How well do first-principles methods describe KAu5 (P6/mmm)?

Volume. Calculations give 21.39 Å³/atom with DFT (r2SCAN), 22.29 Å³/atom with MACE-MPA-0 (machine-learned potential), 22.2 Å³/atom with PET-OMat-S (machine-learned potential), 20.7 Å³/atom with PET-OMAD-S (machine-learned potential), 22.09 Å³/atom with DFT (PBE), 20.08 Å³/atom with DFT (LDA), 20.78 Å³/atom with DFT (PBEsol), 20.96 Å³/atom with r2SCAN+rVV10 and 21.17 Å³/atom with SCAN. Experiment gives 20.75 Å³/atom (diffraction).

Lattice constant c. Calculations give 4.442 Å with DFT (LDA), 4.521 Å with DFT (PBE) and 4.469 Å with DFT (PBEsol). Experiment gives 4.483 Å (diffraction).

Lattice constant a. Calculations give 5.674 Å with DFT (PBEsol), 5.739 Å with DFT (r2SCAN), 5.814 Å with DFT (PBE) and 5.599 Å with DFT (LDA). Experiment gives 5.663 Å (diffraction).